DFT results

Q: What does LDA give for KRbMg$_{2}$Bi$_{2}$ [P4mm]?
A: The volume is 33 Å³ per atom.

Q: What does vdW-DF2 give for Zr$_{3}$Ti$_{3}$CuSe$_{2}$ [P$\bar{6}$2m]?
A: The volume is 19 Å³ per atom.

Q: What does PET-OMAD-S (machine-learned potential) give for Ga$_{2}$SSe$_{2}$ [Imm2]?
A: The volume is 23 Å³ per atom.

Q: What does PET-OMat-S (machine-learned potential) give for RbKMgCl4 [I4mm]?
A: The volume is 29 Å³ per atom.

Q: What does r²SCAN give for TiMoN2 [P-6]?
A: The volume is 10 Å³ per atom.

Task: estimate the GGA-PBEsol result for MgAuPdZn [F-43m].
Answer: volume 15 Å³ per atom

Task: estimate the r²SCAN result for CdZn$_{3}$S$_{3}$Se [R3m].
Answer: volume 22 Å³ per atom

When SO2 (Aea2) at ambient pressure is measured, the volume is 18.45 Å³/atom (143 K, diffraction).
Q: What does r²SCAN+D3(BJ) give for SO$_{2}$ [Aea2] (external pressure of 3 GPa)?
A: The volume is 15 Å³ per atom.